DFT results

Within PBE+D3(BJ), antimony(III) sulfide (space group C2/m, no. 12) is found to have an average volume per atom of 24 Å3/atom. Experimentally, Sb2S3 (Pnma) has a volume of 24.37 Å³/atom (diffraction). RhSn (space group P63/mmc, no. 194) was studied in DFT-PBEsol (remark: without LO-TO splitting), where its ω_max(Γ) equals 187 cm^-1. Within EDIP (force field), 3C-carborundum (-3% equibiaxial strain in (001)) is found to have an average volume per atom of 10 Å3/atom. As measured, unstrained SiC (F-43m) has a volume of 10.35 Å³/atom (diffraction). Within DFT-PBEsol, TaNbO5 (space group P21/m) (at 4 GPa) is found to have an average volume per atom of 14 Å3/atom. L11 CuPt was studied in DFT-PBE, where its mean carrier speed at the Fermi energy equals 7.351 10⁵ m/s. Within DFT-PBEsol, Ga3Al3Sb2N4 (space group Cm) is found to have an E_form of -0.5 eV atom⁻¹. PbBi (space group C2/m, no. 12) (uniaxial strain ε = -1% along [100]) was studied in DFT-PBE, where its distance from Pb to its farthest first-shell neighbor equals 3.405 Å and its average strain perpendicular to the loading direction equals 0.452 %. Fe3TlTe3 (space group P63/m, no. 176) was studied in DFT (r2SCAN), where its net spin moment equals 1.0 Bohr magnetons per atom.